Cd2 Se1 Te1 (space group P4/nmm); DFT-HSE06; computed bandgap energy 0.00 eV
Cu1 Se3 Sn1 Y1 (space group Ama2); DFT-HSE06; computed bandgap energy 1.63 eV
BeO (space group P42/mnm), +2% uniaxial strain along [110], other dimensions held; DFT-r2SCAN; computed bandgap energy 7.87 eV; vs expt.: unstrained BeO (wurtzite, P63mc): band gap 10.6 eV
Ir5 Pt1 (space group Cmmm), biaxially strained by +2% in the (001) plane, cell otherwise fixed; HSE12s; computed bandgap energy 0.00 eV
Cu4Ni2Sn3Sb3 (space group R32), +3% biaxial strain in the (11-20) plane, other dimensions held; DFT-HSE06; computed bandgap energy 0.00 eV
Au1 Ni1 Pd1 Sn2 (space group P3m1), biaxially strained by +1% in the (10-10) plane, cell otherwise fixed; LDA (VWN); computed bandgap energy 0.00 eV
ScPb (space group Cmcm); HISS; computed bandgap energy 0.00 eV
P2 Pb1 Si1 (space group I-42d), with the lattice vectors of CdSiP2; DFT (LDA); computed bandgap energy 0.00 eV
Br2 Hg1 I2 Li2 (space group P1); DFT-HSE06; computed bandgap energy 3.26 eV
Ge1 S4 Sb1 Sc1 (space group R3m); DFT-HSE06; computed bandgap energy 0.89 eV
SrScNiAs2 (space group I-4m2); DFT-PBEsol; computed bandgap energy 0.00 eV
Ca1 Mo2 O4 (space group I4_1/amd); LAK; computed bandgap energy 1.53 eV
Ba1 Ni2 Pt2 Sr1 (space group Imm2); DFT (LDA); computed bandgap energy 0.00 eV
AlB3N4 (space group P-4m2); DD-RSH-CAM; computed bandgap energy 5.60 eV
Ag1 Ba1 Bi1 Sr1 (space group F-43m); evGW0@r2SCAN; computed bandgap energy 0.43 eV
Bi2 Ca2 S1 Sr2 (space group I4/mmm), -1.5% strain applied along the [001] axis; AM05; computed bandgap energy 0.57 eV
Co1 Cu4 Mg2 Pt1 (space group I4/mmm); DFT-HSE06 (remark: not the ground state); computed bandgap energy 0.00 eV
S2 Se2 Sn1 Zr1 (space group C2/m); EV93; computed bandgap energy 0.35 eV
chalcopyrite AgGaSe2, +2.4% strain applied along the [110] axis; DD-r2SCANH; computed bandgap energy 1.56 eV; vs expt.: unstrained AgGaSe2 (chalcopyrite, I-42d): band gap 1.8 eV (298 K)
Li3 Na1 Se2 (space group P-4m2), with the lattice vectors of NaLi3S2; WC; computed bandgap energy 3.10 eV
vacancy-ordered double perovskite Cs2GeCl6; GW (G₀W₀@r2SCAN); computed bandgap energy 5.50 eV
Ge1 N8 Sc6 Zn1 (space group P-42m); evGW0@PBEsol; computed bandgap energy 2.93 eV
C2 Cs1 O2 (space group C2/m); HISS+SOC; computed bandgap energy 4.72 eV
Pd1 Sn1 Y1 (space group P-62m), with the lattice vectors of LaPdSn; DFT-HSE06; computed bandgap energy 0.00 eV